DFT results

Q: What does DFT (PBE) give for a neutral Ta-site vacancy (site 2 of 2) in lithium silver tantalum oxide (LiAgTa2O6) in R3, rhombohedral (cell size N_atoms = 40)?
A: The net spin moment of the cell is 1 μB and the largest spin moment on one atom is 0.338 μB.

Task: estimate the rev-vdW-DF2 result for a neutral La interstitial in lanthanum lutetium yttrium oxide (La2LuYO6) in Pm, monoclinic (30-atom cell, chemical potentials of the pure elements) (remark: doubtful: it includes the strain energy of another functional's geometry).
Answer: formation energy 6.54 eV

Q: What does DFT (r2SCAN) give for the orthorhombic copper germanium selenide(100) surface (4.0 Å thick layer)?
A: The surface energy is 0.32 J/m².

Task: estimate the DFT (PBE) result for the calcium nitride chloride(11-20) surface in R-3m, rhombohedral (5.4 Å thick layer).
Answer: electron affinity 1.34 eV

In experiments on Te (P3221), the volume is 33.77 Å³/atom (diffraction).
Task: estimate the PBEsol+D3(BJ) result for tellurium in C2, monoclinic.
Answer: volume 29.9 Å³ per atom

Q: What does DFT (PBEsol) give for ordered LiTa0.5Nb0.5O3 in R3, rhombohedral (remark: doubtful: it includes the strain energy of another functional's geometry)?
A: The energy of mixing from LiNbO3 and LiTaO3 in the R3c structure is 1.567 meV/atom.

Task: estimate the r2SCAN+D4 result for a neutral In-site vacancy (site 1 of 4) in ordered In0.8Al0.2Sb in Cm, monoclinic (cell size N_atoms = 30) (remark: doubtful: the moment doesn't fit the electron count, so bands are partly filled on this k-mesh).
Answer: net spin moment of the cell 0.731 μB and largest spin moment on one atom 0.055 μB

Task: estimate the BLYP result for the O3-type sodium thiochromite(11-20) surface in R-3m, rhombohedral (7.1 Å thick layer).
Answer: largest spin moment on one atom 2.933 μB

Task: estimate the DFT (PBE) result for the (11-20) surface of L11 CuNi in R-3m (5.0 Å film).
Answer: work function 4.55 eV

Task: estimate the PET-MAD-S 1.6 (machine-learned potential) result for Ba2HFCl2 in P-4m2, tetragonal.
Answer: volume 23.4 Å³ per atom

In experiments on In0.5Al0.5P (alloy, F-43m), the smallest direct gap is 2.69 eV (film, 5 K).
Task: estimate the HSE06@PBE result for the ordered In0.5Al0.5P(100) surface in P-4m2, tetragonal (6.0 Å thick layer).
Answer: theoretical band gap 1.14 eV

Task: estimate the MACE-MPA-0 (machine-learned potential) result for intermetallic TiNbCoRu in Imma, orthorhombic.
Answer: shear modulus (Hill average) 36.58 GPa, Young's modulus (Hill average) 103.3 GPa and highest zone-centre vibration of the computed cell 233.9 cm⁻¹

Task: estimate the DFT (PBEsol) result for NiCuSe2S2 in P2/m, monoclinic.
Answer: volume 16.6 Å³ per atom

Measurements on bulk Zr (hexagonal, P63/mmc) find a band gap of 0 eV (a metal, no gap).
Task: estimate the DFT (PBEsol) result for the zirconium(001) surface in Fm-3m, cubic (11.2 Å thick layer).
Answer: theoretical band gap 0.00 eV

Task: estimate the revTPSS result for a neutral Sb-site vacancy (site 2 of 2) in a sheet of GeSb2STe3 (cell size N_atoms = 28) (remark: doubtful).
Answer: work function 5.28 eV

Task: estimate the DFT (PBE) result for a Hf atom occupying a Ca lattice site in calcium boride in Pm-3m, cubic (1 out of 8) (remark: doubtful).
Answer: net spin moment of the cell 0.292 μB and largest spin moment on one atom 0.077 μB